DFT results

Calculations on TaWSe2Te2 (P3m1, #156) ((0001) biaxial strain, ε = +0.5%) with HSE06 yield a calculated energy gap of 0.0 eV.
With r2SCAN, we obtain for AlNbMo4 (P-3m1, #164) a N(E) within ~0.2 eV of EF of 0.766 states/eV per atom.
Calculations on Si2CSn (Fmm2, #42) with PBEsol yield a volume of 19 Å³ per atom.
With vdW-DF2, we obtain for delafossite PdCoO2 (R-3m, #166) ((0001) biaxial strain, ε = -1.2%) (remark: without LO-TO splitting) a maximum zone-center phonon frequency (no LO-TO splitting) of 632 cm-1. When unstrained PdCoO2 (delafossite, R-3m) is measured, the highest zone-centre phonon is 730 cm⁻¹ (single crystal).
With DD-r2SCANH+SOC, we obtain for Rb2SnBrI3 (Immm, #71) a calculated energy gap of 1.4 eV.
Calculations on ZrGe (Fm-3m, #225) with PBEsol yield a stiffness matrix element C44 of 24.14 GPa, a νH of 0.316, a vL (polycrystal) of 5.229 km/s, a transverse wave speed cT in a polycrystalline solid of 2.712 km/s and a θD from elastic constants of 333.8 K.
With HSE06, we obtain for GaAlB2N4 (Cm) a calculated energy gap of 4.2 eV.
Calculations on CaAu2In (P4/mmm, #123) with vdW-DF-cx yield a stiffness matrix element C13 of 64.88 GPa, a stiffness matrix element C33 of 103.2 GPa, a stiffness matrix element C44 of 35.93 GPa, a νH of 0.332, a vL (polycrystal) of 3.278 km/s and a transverse wave speed cT in a polycrystalline solid of 1.645 km/s.
Calculations on CsPbAlCl6 (P312, #149) with PBEsol yield a calculated direct gap Eg,dir of 4.088 eV.
Calculations on HfTaAl2 (P4/mmm) with r2SCAN yield an E_form of -0.3 eV atom⁻¹.
Calculations on HfNi2Si2 (I4/mmm, #139) (external pressure of 5 GPa) with PBEsol yield a lowest optical phonon frequency at Γ (imaginary shown as negative) of 148.5 cm-1.
Calculations on CaAl4 (I4/mmm) with PBEsol+D3 yield a volume of 20 Å³ per atom.
With MACE-MPA-0 (machine-learned potential), we obtain for BaSrPdO2Se (I4/mmm, #139) an E_form of -1.7 eV atom⁻¹.
With MACE-MPA-0 (machine-learned potential), we obtain for HfPd5 (Cmmm) a volume of 16 Å³ per atom.
With PBEsol, we obtain for La2IrGaSb (P4/mmm, #123) (fixed La2CoGaSb cell) a N(E) within ~0.2 eV of EF of 0.431 states/eV per atom.
Calculations on Al3PAsSb (C222_1, #20) with PBE0+SOC yield a calculated energy gap of 2.4 eV.